1. ordered Cd<sub>0.25</sub>Zn<sub>0.75</sub>Se (P-43m, cubic): PBEsol (remark: without LO-TO splitting) highest zone-center phonon 210 cm⁻¹
2. NaFe<sub>4</sub>As<sub>12</sub> (Im-3, cubic): PBE lattice constant a 8.358 Å
3. Ga3V3P8 (P-6): PBEsol volume 20 Å³ per atom
4. TiOHCl (Pmm2, orthorhombic), +1.6% (001) biaxial strain: PBEsol volume 12 Å³ per atom
5. LiC<sub>6</sub> (P6/mmm, hexagonal): PBE volume 9 Å³ per atom
6. tetragonal Ba2CuTeO6 (I4/m), with the lattice vectors of Sr2CuTeO6: PBEsol elastic constant C13 141.1 GPa, elastic constant C33 113.2 GPa, elastic constant C44 62.88 GPa, largest spin moment on one atom 0.465 μB, Poisson's ratio (Hill average) 0.331, longitudinal speed of sound in a polycrystal 5.327 km/s
7. MnFe5 (P-3m1), +1.5% biaxial strain in the (0001) plane: PBEsol lattice constant a 3.992 Å, lattice constant c 4.775 Å, density 8.419 g/cm³, mean distance to the nearest neighbour 2.382 Å, shortest distance from Mn to its first shell of neighbours 2.387 Å, longest distance from Mn to its first shell of neighbours 2.438 Å
8. GeSnSSe (P4/mmm): LDA formation energy -0.3 eV per atom
9. ordered HgS<sub>0.5</sub>Se<sub>0.5</sub> (Cm, monoclinic), +2.4% biaxial strain in (010), no Poisson relaxation: LDA energy relative to the unstrained cell 11.87 meV/atom, mean in-plane stress, positive in tension 2.857 GPa
10. Fe<sub>2</sub>Co<sub>2</sub>N (P4/mmm, tetragonal), -3.6% biaxial strain in (001), no Poisson relaxation: LAK magnetic moment 1.8 μB per atom
11. Ge<sub>2</sub>C<sub>3</sub> (R3m, rhombohedral): r2SCAN+rVV10 formation energy 0.8 eV per atom
12. CuPt-ordered In<sub>0.5</sub>Ga<sub>0.5</sub>Sb, 4 GPa: PBEsol (remark: without LO-TO splitting) highest zone-center phonon 226 cm⁻¹
13. SbGaSe2Te (Cm), -1.5% biaxial strain in the (100) plane: PBE+D3(BJ) volume 25 Å³ per atom
14. ordered TiSn<sub>0.5</sub>Ge<sub>0.5</sub>O<sub>4</sub> (Cmm2, orthorhombic): LDA calculated smallest direct gap 1.397 eV
15. layered alpha-LiAlO<sub>2</sub>: LDA lattice constant a 2.779 Å, lattice constant c 13.97 Å, density 3.516 g/cm³, mean distance to the nearest neighbour 1.942 Å; vs observed: a = 2.8, c = 14.216 Å (powder, X-ray diffraction), density 3.401 g/cm³ (α)
16. Hf3Nb2C5 (R-3m), at 5 GPa: LAK density of states within about 0.2 eV of the Fermi level 0.263 states/eV per atom
17. ordered Hf<sub>0.25</sub>Zr<sub>0.75</sub>O<sub>2</sub> (Amm2, orthorhombic), -2% (001) biaxial strain: vdW-DF-cx (remark: doubtful) hole mass (harmonic mean over directions) 1.229 m_e
18. ordered Ge<sub>0.3</sub>Si<sub>0.7</sub> (Cm, monoclinic), uniaxial [010] strain of -0.8%: SevenNet-l3i5 (machine-learned potential) volume 21 Å³ per atom
19. GaBNAs (R3m, rhombohedral), 2 GPa: PBEsol volume 13 Å³ per atom
20. Cd5SeTe4 (Imm2): Stillinger-Weber (force field) lowest optical phonon at the zone centre (negative if imaginary) 46.69 cm⁻¹
21. ordered Zr<sub>0.25</sub>Ti<sub>0.75</sub>GeSi (C2, monoclinic): PBE (remark: doubtful: it includes the strain energy of another functional's geometry) formation energy -0.5 eV per atom
22. ordered Hf<sub>0.4</sub>Zr<sub>0.6</sub>S<sub>1.4</sub>Se<sub>0.6</sub> (P3m1, trigonal), -3% (0001) biaxial strain: rev-vdW-DF2 strain normal to the (0001) plane 1.260 %
23. LuCoGa<sub>5</sub> (P4/mmm, tetragonal), -3% uniaxial deformation along [001], cell otherwise fixed: r2SCAN calculated band gap 0.0 eV; vs observed: unstrained LuCoGa5 (P4/mmm): band gap 0 eV (a metal, no gap)
24. BaVP<sub>2</sub>O<sub>8</sub> (C2/c, monoclinic): r2SCAN calculated gap between filled and empty bands at the mesh's k-points, which can be wider than the band gap (0 if under 0.1 eV) 0.61 eV
25. Ge<sub>3</sub>Bi<sub>2</sub>Te<sub>6</sub> (R3m, rhombohedral), +0.5% (0001) biaxial strain: r2SCAN+rVV10 lattice constant a 4.265 Å, lattice constant c 64.32 Å, density 6.890 g/cm³, mean distance to the nearest neighbour 2.944 Å, shortest distance from Te to its first shell of neighbours 2.820 Å, longest distance from Te to its first shell of neighbours 3.284 Å; vs observed: unstrained Ge3Bi2Te6 (R3m): density 7.15 g/cm³ (directly measured density); unstrained Ge3Bi2Te6 (R3m): a = 4.273 Å (powder X-ray diffraction)
26. PbY<sub>2</sub>Ta<sub>2</sub>O<sub>9</sub> (I4/mmm, tetragonal), 4 GPa: vdW-DF-cx hole mass (harmonic mean over directions) 0.894 m_e
27. Be (P63/mmc), +1.6% biaxial strain in the (0001) plane: WC density of states within about 0.2 eV of the Fermi level 0.064 states/eV per atom
28. GeC (P63/mmc): GFN1-xTB (tight binding) (remark: doubtful: it relaxed to a cell whose proportions differ from the given one's by over 8%) hole mass (harmonic mean over directions) 0.709 m_e
29. CSi3O8 (Fmm2): PBE density 1.971 g/cm³, mean distance to the nearest neighbour 1.513 Å, lattice constant a 5.058 Å, lattice constant b 12.47 Å, lattice constant c 11.98 Å, mean distance from the C site to its 4 nearest neighbours 1.383 Å
30. ScB<sub>7</sub>P<sub>8</sub> (P-6m2, hexagonal): LDA (remark: doubtful: it includes the strain energy of another functional's geometry) formation energy 0.3 eV per atom
31. ZrNb<sub>2</sub>MoN<sub>4</sub> (P2/m, monoclinic), uniaxial [010] strain of -1.6%: PBEsol longest distance from N to its first shell of neighbours 2.273 Å, mean transverse strain 0.449 %
32. Ni<sub>2</sub>AlO<sub>4</sub> (Fd-3m, cubic): r2SCAN largest spin moment on one atom 1.390 μB